## silicon carbide [Imm2], under 2 GPa pressure
PBEsol results
volume: 11 Å³ per atom
measured: SiC (R3m) at ambient pressure: volume = 10.33 Å³/atom (diffraction)

## Zn₂NaRbSb₂ [P-3m1]
r²SCAN results
formation energy: -0.5 eV per atom

## Zn5CdTe5Se [Cm]
PBEsol results
hole mass (harmonic mean over directions): 0.216 m_e
shear modulus (Hill average): 21.85 GPa
Young's modulus (Hill average): 57.17 GPa
highest zone-centre vibration of the computed cell: 194.8 cm⁻¹
energy of mixing from Cd6Te5Se and Zn6Te5Se in the Cm structure: 10.90 meV/atom
Poisson's ratio (Hill average): 0.308

## Ca₃AsBrCl₂ [P4/mmm]
PBEsol results
remark: doubtful
birefringence (extraordinary less ordinary index): -0.063

## Ru₂CaGeP [I4mm]
SCAN results
density of states within about 0.2 eV of the Fermi level: 0.476 states/eV per atom

## Pb₄S₂SeTe [C2/m]
r²SCAN results
remark: doubtful
hole mass (harmonic mean over directions): 0.143 m_e

## Ga₆Sr₄O₁₂Te [I-43m]
MACE-MPA-0 (machine-learned potential) results
remark: without LO-TO splitting
highest zone-center phonon frequency: 745 cm⁻¹

## Cr₄MnCoSe₈ [F-43m]
LDA results
remark: not the ground state; doubtful: the run may have ended in a false, metastable or unconverged electronic or spin state
calculated band gap: 0.0 eV

## Pt₂RhTi₃ [P4/mmm]
HSE06 results
calculated band gap: 0.0 eV

## AgScBa₂O₄ [P4/mmm]
r²SCAN results
hole mass (harmonic mean over directions): 0.920 m_e

## cubic double perovskite strontium aluminum niobate, ε_biax = -0.5% in the (110) plane
HSE06 results
calculated band gap: 4.5 eV

## ScAgSSe [R3m]
r²SCAN results
lowest optical phonon at the zone centre (negative if imaginary): 50.46 cm⁻¹